| formula | space group | method | remark | result | experimental value |
|---|---|---|---|---|---|
| Cl1 F1 Li2 | R-3m | HSE | - | calculated direct band gap 6.31 eV | - |
| ZrSnF6 | R-3 | r²SCAN+U | - | calculated direct band gap 4.67 eV | - |
| Al1 Cs1 Te4 Zn2 | C222 | HSE | - | calculated direct band gap 2.06 eV | - |
| Li2 N2 Th1 | P-3m1 | HSE | - | calculated direct band gap 3.46 eV | - |
| Cl1 Cs5 S2 | I4/mcm | HSE | - | calculated direct band gap 3.15 eV | - |
| CsSn2Br5 | I4/mcm | HSEsol | - | calculated direct band gap 3.24 eV; calculated band gap with SOC 2.94 eV; density 4.73 g/cm^3; formation energy with respect to competing phases -15 meV/atom | optical gap = 3.3 eV (powder, diffuse reflectance), band gap = 3.3 eV (powder, diffuse reflectance) |
| Cs2 F6 Li1 V1 | I4/mmm | HSE | - | calculated direct band gap 3.56 eV | - |
| Pb<sub>2</sub>ZrTiO<sub>6</sub> (PZT 50/50) | R3 | HSE | - | calculated direct band gap 3.86 eV | - |
| MgAgAs-type ErPdSb | - | GGA-PBE | 4f levels left out | calculated direct band gap 0.73 eV | - |
| Cs1 F3 Mo1 O2 | Imma | HSE | - | calculated direct band gap 5.17 eV | - |
| calcium metagermanate perovskite | Pnma | GGA-PBE | - | calculated direct band gap 2.15 eV | - |
| kesterite Na<sub>2</sub>ZnSnS<sub>4</sub> | - | HSE | - | calculated direct band gap 3.10 eV | band gap = 3.1 eV (tetragonal) |